Computed values

GaInN₄Sc₂ (P2/m) by HSE06 -> calculated lowest direct bandgap 3.068 eV
cadmium aluminate (P-42m) by PBEsol -> calculated lowest direct bandgap 2.430 eV
Sc2AlN3 (Immm) by M05-2X -> calculated lowest direct bandgap 5.941 eV
Cd₃PbSeTe₃ (Pmm2) by DD-r2SCANH -> calculated lowest direct bandgap 2.548 eV
C₆GeSi₅ (P-4m2) by M11 -> calculated lowest direct bandgap 7.048 eV
CdLiPS₄ (I-4), on the lattice of LiCdPSe4 by HSE06 -> calculated lowest direct bandgap 4.097 eV
CsGeI3 (R3m) by HSE06 -> calculated lowest direct bandgap 1.492 eV; vs experiment: band gap 1.63 eV
Ga₃O₇V (R3m), +1% biaxial strain in the (11-20) plane by sX-LDA -> calculated lowest direct bandgap 4.975 eV
I₆K₂NaY (R3) by WC -> calculated lowest direct bandgap 3.373 eV
B₂GaInN₄ (Amm2) by HSE06 -> calculated lowest direct bandgap 3.206 eV
strontium aluminate (C2), +1.5% biaxial strain in the (010) plane, other dimensions held by r2SCAN -> calculated lowest direct bandgap 4.843 eV; vs experiment: unstrained SrAl2O4 (P21): band gap 6.5 eV
ORb₆Te₂ (Fm-3m) by WC -> calculated lowest direct bandgap 1.368 eV
Y2CF2 (P-3m1) by PBE0 -> calculated lowest direct bandgap 2.844 eV
Mg2ZnS3 (Cc), on the lattice of Mg2ZnSe3 by HSE06 -> calculated lowest direct bandgap 3.335 eV
KNbO3 (P4mm) by LDA -> calculated lowest direct bandgap 2.371 eV
Ge₂N₂O (Cmc2₁) by HSE06 -> calculated lowest direct bandgap 4.532 eV